First-principles data

Compound  Symmetry  Case  Theory  Atomic volume [Å^3/atom]  expt.
AuAg9In2  Cmmm  +1.6% uniaxial strain along [100]  optB88-vdW  18.5  -
In4TeSeS2  Fmm2  -  MACE-MPA-0 (machine-learned potential)  30.0  -
Ag5In3S4  Cm  -  r2SCAN  25.7  -
ordered Si0.5Ge0.5ZrO4  Pmm2  -  PBE+D3(BJ)  10.6  -
WHfO4  Pmn21  +1.2% (001) biaxial strain  PBE  12.3  -
rock-salt lead(II) selenide  -  -  r2SCAN  29.4  volume = 28.71 Å³/atom (diffraction)
SnGe7Si2  R3m  +2.25% biaxial strain in the (0001) plane  PBE  25.1  -
NiCo2Fe3  P2/m  -  PBE  11.5  -
Al4Cu  Ccce  -  vdW-DF  18.0  -
delafossite ScCuO2  R-3m  at 1.5 GPa  CHGNet 0.3.0 (machine-learned potential)  12.9  ScCuO2 (R-3m) at ambient pressure: volume = 12.75 Å³/atom (diffraction)
ordered Ba0.5Sr0.5ZrS3  P-6m2  at 1 GPa  revPBE  25.5  -
C15 Ni2Ca  -  -  PBE  15.6  -